Computed values

According to SevenNet-0 (machine-learned potential), strontium tungstate (No. 141) has a C44 of 18.66 GPa, a ν (Hill average) of 0.347, a longitudinal acoustic velocity (polycrystalline average) of 4.047 km s⁻¹, a transverse acoustic velocity v_T in polycrystalline form of 1.958 km s⁻¹ and an elastic-constant Debye temperature T_D of 251.1 K. According to r2SCAN, Co2Ti3O8 (No. 12) has a density ρ of 4.622 g/cc, a nearest-neighbor distance averaged over all atoms of 1.937 Å, a cell parameter a of 9.443 Å, a cell parameter along the b axis of 5.898 Å, a c-axis length of 5.043 Å and a lattice parameter β (conventional cell) of 94.84 deg. Experiment gives CdTiO3 (R-3) a band gap of 3.98 eV (film, 125.07 nm, UV-Vis transmission). At the mBJ level, ilmenite cadmium titanate (P = 2 GPa) shows a theoretical VBM–CBM gap of 4.25 eV. According to HSE06, H-type lanthanum disilicate (-1.6% strain applied along the [010] axis) has a theoretical VBM–CBM gap of 6.91 eV. Experimentally, unstrained FeWO4 (P2/c) has an ordered moment of 4.75 μB (for Fe, 30 K, neutron powder diffraction). According to SCAN, ferberite (iron tungstate) ((001) biaxial strain, ε = +2.25%) has an average DOS within approximately ±0.4 eV of the Fermi level of 0.377 states/eV per atom, a spin polarization ratio near the Fermi energy of -99.40 % and a largest local spin magnetic moment μ_spin of 3.694 μ_B. At the TASK level, CsRbLi2GeO4 (No. 2) shows a theoretical VBM–CBM gap of 6.12 eV. According to r²SCAN+D3(BJ), Ga4S2Se3Te (No. 6) has an average volume per atom of 22.8 Å³ per atom. At the PBEsol level, Ge2N2O (No. 44) ((100) biaxial strain, ε = +2%) shows a theoretical lowest direct band-gap energy E_dir of 2.733 eV. At the revPBE0 level, Ac2HfN2S2 (No. 139) shows a lowest photon energy hν with α ≥ 10 μm⁻¹ of 4.087 eV, a reflectivity R(λ = 589 nm) of 19.48 %, an index of refraction at 589 nm of 2.580, a k at 589 nm of 0.000, an index of refraction at 193 nm of 2.985 and a k at 193 nm of 1.131. At the PBEsol level, NbRh2Al (No. 225) shows an average volume per atom of 14.8 Å³ per atom. At the rev-vdW-DF2 level, W4Te3 (No. 166) shows a formation energy per atom of 0.63 eV per atom. At the LDA level, CoAu7Si2 (I4/mmm) shows a theoretical VBM–CBM gap of 0.00 eV. At the r2SCAN level, Zn2Ta3O8 (No. 12) shows an average volume per atom of 12.1 Å³ per atom. At the r2SCAN level, chalcopyrite cadmium silicon arsenide (+2% strain applied along the [001] axis) shows an average volume per atom of 24.1 Å³ per atom. According to r²SCAN+rVV10, WTa3S7Te (No. 6) has an average Ta-site bond length (6 nearest neighbors) of 2.486 Å. According to PET-OMat-S (machine-learned potential), Nb2TaW6 (No. 12) (remark: without LO-TO splitting) has a maximum zone-center phonon frequency (no LO-TO splitting) of 250 1/cm. At the SevenNet-l3i5 (machine-learned potential) level, MnRu2PdCo2 (No. 99) (remark: not the ground state) shows a min. optical phonon freq. at Γ (imag. as negative) of 79.35 1/cm. According to r2SCAN, Sn3HgS4 (No. 215) has an average volume per atom of 32.0 Å³ per atom. According to PET-OMat-S (machine-learned potential), In3Ga2P2Sb3 (No. 160) has a C44 of 21.98 GPa, a ν (Hill average) of 0.281, a Vickers hardness (empirical model) of 3.407 GPa, a longitudinal acoustic velocity (polycrystalline average) of 3.828 km s⁻¹, a transverse acoustic velocity v_T in polycrystalline form of 2.114 km s⁻¹ and an elastic-constant Debye temperature T_D of 225.8 K. At the GW (G₀W₀@PBE) level, cubic titanium trialuminide (-2% strain applied along the [110] axis) shows an average DOS within approximately ±0.2 eV of the Fermi level of 0.605 states/eV per atom and a Fermi velocity averaged over the Fermi surface of 5.251 10⁵ m/s. According to mBEEF, V2Fe3Ni4 (No. 12) (remark: doubtful) has an average DOS within approximately ±0.2 eV of the Fermi level of 0.694 states/eV per atom, a spin polarization ratio near the Fermi energy of -25.42 % and a largest local spin magnetic moment μ_spin of 2.638 μ_B. At the SevenNet-l3i5 (machine-learned potential) level, SnPtO4 (No. 65) (+1.5% biaxial (100) strain at constant perpendicular cell length) shows a strain energy per atom of 8.373 meV atom⁻¹ and a mean in-plane stress (negative in compression) of 7.104 GPa. According to HSE06, Cd6ZnTe7 (No. 160) has a theoretical lowest direct band-gap energy E_dir of 1.507 eV. At the PBEsol level, Mo2CrMn (No. 225) shows a min. optical phonon freq. at Γ (imag. as negative) of 141.6 1/cm.